LDA gives orthorhombic CuPS in Pnma, orthorhombic a volume per atom of 16.6 Å³/atom.

r2SCAN predicts that rhombohedral Be$_2$Zn$_2$Se$_3$Te in R3m, rhombohedral has a volume per atom of 21.4 Å³/atom.

PBEsol gives Hg1 Li2 Sn1 Te4 in I-42m, #121 a volume per atom of 31.9 Å³/atom.

r2SCAN gives CoNiCuGa2 in P3m1 a volume per atom of 13.1 Å³/atom.

PET-MAD-S 1.6 (machine-learned potential) predicts that GaBi in Fm-3m has a volume per atom of 26.1 Å³/atom.

rVV10 predicts that He in Pm-3n (remark: doubtful: two programs disagree under rVV10) has a volume per atom of 15.6 Å³/atom.

PBEsol predicts that monoclinic Ir$_2$Au$_5$ in C2/m, monoclinic has a volume per atom of 16.2 Å³/atom.

MACE-MPA-0 (machine-learned potential) predicts that orthorhombic InGa$_3$NP$_2$As in Pmm2, orthorhombic has a volume per atom of 20.1 Å³/atom.

HSE06 gives CrAs2 in P-6m2 a volume per atom of 16.5 Å³/atom.

MS2 gives MoN in P63/mmc (-0.75% uniaxial strain along [0001]) a volume per atom of 9.9 Å³/atom. When unstrained MoN (P63mc) is measured, the volume is 10.01 Å³/atom (diffraction).

PET-OMAD-S (machine-learned potential) gives InGaO$_3$ II a volume per atom of 11.6 Å³/atom. When InGaO3 (P63/mmc) is measured, the volume is 11.42 Å³/atom (diffraction).

r2SCAN gives TaInS2 in P-6m2 (+2.4% uniaxial strain along [0001]) a volume per atom of 21.4 Å³/atom.